1. Tl2PbPuBr8 in P2/m: HSE calculated least direct gap 0.87 eV
2. Cs2GeS3 in C2/m: HSE calculated least direct gap 3.65 eV, calculated band gap with spin-orbit coupling 3.55 eV
3. Na4CdH6 in Cc, monoclinic: HSE calculated least direct gap 5.28 eV, calculated band gap with spin-orbit coupling 5.12 eV
4. C5H5BrCuN3O2 in P21/c, monoclinic: HSE calculated least direct gap 1.75 eV, calculated band gap with spin-orbit coupling 1.71 eV
5. YInO3 in P63/mmc, hexagonal: HSE calculated least direct gap 3.96 eV, calculated band gap with spin-orbit coupling 3.58 eV; vs experimental value: YInO3 (P63cm): band gap 3.8 eV (powder, diffuse reflectance edge)
6. Ba5GeBi2 in Pnma, orthorhombic: HSE calculated least direct gap 0.81 eV, calculated band gap with spin-orbit coupling 0.53 eV, calculated least direct gap with spin-orbit coupling 0.53 eV
7. MgAl2SiN4 in I-42m, tetragonal: HSE calculated least direct gap 4.69 eV, calculated band gap with spin-orbit coupling 4.48 eV
8. Cs2FeTe2 in Ibam, orthorhombic: HSE calculated least direct gap 2.37 eV, calculated band gap with spin-orbit coupling 2.29 eV